Simulation summary

At the r²SCAN level, NdSm2Ta3O12 (#13) shows an ε_s of 15.
At the r²SCAN level, Ba3(AsO4)2 (#166) shows an ε_s of 18.
At the HSE06 level, ZnSiN2 (#26) shows an ε_s of 9.
According to r²SCAN, LaLu3Cr6O24 (#5) has an ε_s of 10.
According to HSE06, Hf2TaO5N (#14) has an ε_s of 19.
At the HSE06 level, Mg6CoO7 (#148) shows an ε_s of 10.
At the r²SCAN level, NdTaO4 (#14) shows an ε_s of 40. Experimentally, NdTaO4 (M-type fergusonite, I2/a, C2/c) has a static permittivity of 18.7 (ceramic, 300 K, infrared reflectivity fit).
At the r²SCAN level, ZnSc3Ga5TiO15 (#12) shows an ε_s of 31.
According to r²SCAN, Sc2WO6 (#13) has an ε_s of 29.
According to r2SCAN0, SrO2 (#139) has an ε_s of 11.
According to HSE06, ScAlO3 (Pnma) has an ε_s of 12.
According to r²SCAN, TlGa12As13 (#146) has an ε_s of 15.
At the r²SCAN level, Sb2Si2O7 (#2) shows an ε_s of 8.